compound; symmetry; case; method; calculated maximum bandgap in the neighbourhood of the Fermi energy [eV]; calculated E_gap (HOMO-LUMO) [eV]; expt.
SiGe5N8; Pm; neutral Si-on-Ge antisite (site 4 of 5), 28-atom cell; HSE06@PBE; 4.098; 4.098; -
Sb6SSe2Te6; Cm; neutral S interstitial, 30-atom cell; HSE06@PBE; 0.638; 0.638; -
3R-MoSe2; R3m; -; HSE06@PBE; 1.292; 1.292; MoSe2 (R3m): optical gap = 1.54 eV (nanostructure, 1 layer, photoluminescence)
InAlPAs; P3m1; Ga substituting for Al (site 1 of 3), 1 in 9; HSE06@PBE; 1.406; 1.406; -
YSi2TaO8; I-4m2; -; DFT (LDA); 3.117; 3.117; -
GaAl4As3Sb2; Cm; -; hybrid DFT (HSE06); 0.859; 0.859; -
InF3; R-3c; neutral F vacancy, 32-atom cell; DFT (LDA); 2.996; 0.000; undoped InF3 (R-3c): band gap = 8.2 eV
ordered MoSe1.25S0.75; Cm; -; HSE06@PBE; 1.358; 1.358; -
Si; -; Sb substitutional, on 1 of 54 sublattice sites; DFT (PBE); 0.579; 0.000; undoped Si (diamond cubic, Fd-3m): band gap = 1.1 eV
Ge5Si; P63mc; -; hybrid DFT (HSE06); 0.429; 0.429; -
GeSe; -; nanosheet, -1% in-plane biaxial strain; HSE03; 2.853; 2.853; -
K4CdP2; R-3m; neutral K vacancy (10-fold site), 28-atom host supercell; DFT (r2SCAN); 1.095; 0.000; -
half-Heusler YPtSb; -; -; DFT (r2SCAN); 0.458; 0.458; band gap = 0.16 eV (high-temperature resistivity)
MnTiO3; R3c; Ag substituting for Mn, 1 in 8; rev-vdW-DF2; 0.611; 0.000; -
Cs2SiAs2; Ibam; -; DFT (PBEsol); 1.036; 1.036; -
Cs2RbF3; Fmmm; -1.2% biaxial strain in the (110) plane ({100} of the parent cubic lattice); PBE0@PBE; 8.009; 8.009; -